We ran phonons alone in PBEsol, at 300 K, with spin-orbit coupling on cubic Os2ZrSc in Fm-3m, #225 and found that its intrinsic (phonon-limited) resistivity ρ_e-ph at room temperature with spin-orbit coupling (SOC) is 8.50 micro-ohm cm and its electron mean free path λ at room temperature (with SOC) is 15.3 nm.
We ran r2SCAN on the (102) surface of monoclinic Cd5Li2O5 in C2/m, #12 and found that its electron work function is 3.54 eV.
When the (210) surface of Sc2SbS in Pnma is calculated with r²SCAN+rVV10, the surface energy γ is 1.15 J m⁻².
We ran r²SCAN+rVV10 on monoclinic ordered CuAlTe1.5Se0.5 in C2, #5 and found that its cell volume per atom is 25.6 Å3/atom.
When B2 PtSc in Pm-3m, #221 is calculated with PBEsol, the incompressibility is 152 GPa.
We ran r²SCAN+rVV10 on wurtzite InAs in P63mc and found that its net magnetic moment μ is 0.00 μB/atom.
When orthorhombic InNbHf2 in Cmcm, #63 is calculated with r2SCAN, the cell volume per atom is 20.6 Å3/atom.
When BaZr6O13 in P-1 is calculated with r²SCANh, the ε(0) is 33.0.
We ran r²SCAN, with independent particles on tetragonal Ga3Mg5Na2 in I4/mmm, #139 and found that its Im(ñ) of the film at 365 nm is 3.49 and its film refractive index at 365 nm is 0.86.
When tetragonal Mn2SrP2 in I4/mmm, #139 is calculated with r2SCAN, the cell volume per atom is 19.8 Å3/atom.
When TlAs in F-43m is calculated with r2SCAN, the modulus of elasticity in shear is 22 GPa and the E is 56 GPa.
When cubic perovskite barium metasilicate in Pm-3m, #221 is calculated with r²SCAN, averaged at 300 K, over all directions, the average effective mass of holes is 1.67 m_e.
When orthorhombic Lu3Te4 in Cmmm, #65 is calculated with r2SCAN, the heat of formation is -1.50 eV per atom.
When chalcopyrite copper gallium telluride (temperature: 600, carriers: electrons, doping: 19) is calculated with r²SCAN's bands with HSE06's correction to the gap (with spin-orbit coupling), the theoretical E_g^SOC is 1.21 eV. Experiment gives CuGaTe2 (I-42d) a band gap of 1.2 eV.
When rhombohedral Bi10Te3 in R-3m, #166 is calculated with r²SCAN, with independent particles, the Im(ñ) of the film at 193 nm is 1.22 and the film refractive index at 193 nm is 1.08.
We ran r2SCAN on the (100) surface of orthorhombic Bi5HgNa6 in Cmmm, #65 and found that its surface energy γ is 0.27 J m⁻².